First-principles data

formula & space group & system & theory & remark & result & measured \\
\hline
ScYbSi$_{2}$ & Amm2, #38 & under +0.75% of biaxial strain in the (100) plane (on the ordered crystal's own axes) & PW91 & - & density of states N(E) averaged over approximately E$_{F}$ ± 0.4 eV 1.512 states/eV per atom & - \\
AlScO$_{3}$ & R3c, #161 & - & GGA-PBE & doubtful & electron effective mass m* 2.80 mₑ & - \\
ordered Cd$_{0.5}$Hg$_{0.5}$S$_{0.5}$Te$_{0.5}$ & R3m, #160 & (11-20)-oriented surface, 6.7 Å film & HSE06+D3(BJ)-ATM & - & computed lowest direct bandgap 1.722 eV & - \\
CrAgS$_{2}$ & R3m, #160 & - & GGA-PBE & - & largest local magnetic moment (spin contribution) 2.712 μ_B & ordered moment = 2.66 μB (for Cr, 1.5 K, neutron powder diffraction) \\
ordered W$_{0.5}$Mo$_{0.5}$Si$_{2}$ & C2/m, #12 & (100)-oriented surface, 7.9 Å film & GGA-PBEsol & doubtful: it includes the strain energy of another functional's geometry & surface formation energy 2.64 J/m2 & - \\
CuBr$_{2}$ & C2/m, #12 & two-dimensional (2D) nanosheet, 4 layers & PBE+D3(BJ) & - & density of states N(E) averaged over approximately E$_{F}$ ± 0.2 eV 0.688 states/eV per atom & - \\
IrSn2 & Fm-3m & Pt substituting for Ir, 25% Pt & revPBE & doubtful & density of states N(E) averaged over approximately E$_{F}$ ± 0.4 eV 0.336 states/eV per atom & - \\
wurtzite SiC & - & (10-10)-oriented surface, 5.4 Å film, hydrogen-capped & DFT-LDA & - & surface formation energy with respect to the bulk and H$_{2}$ molecules -0.275 J/m2 & - \\
ordered PbZr$_{0.5}$Ti$_{0.5}$O$_{3}$ & Pmm2, #25 & neutral missing Pb atom, 30-atom cell, from the pure elements & GGA-PBEsol & - & E$_{f}$ 3.83 eV & - \\
zinc-blende HfC & F-43m, #216 & - & GGA-PBE & - & cell length a 5.053 Å; calculated density 9.807 g/cm³; mean nearest-neighbour distance 2.188 Å; shortest interatomic distance d$_{min}$ 2.188 Å & HfC (Fm-3m): density = 12.2 g/cm³ (ceramic, bulk density) \\
ordered In$_{0.5}$Ga$_{0.5}$As & R3m, #160 & (11-20)-oriented surface, 10.6 Å film & GGA-PBE & - & mean nearest-neighbour distance 2.542 Å; slab thickness d between the centres of the outermost atoms 9.316 Å; shortest interatomic distance d$_{min}$ 2.449 Å & - \\
Sn2SSe & Pmc21 & sheet, 3 layers & DFT-LDA & doubtful & ionization energy 4.71 eV & - \\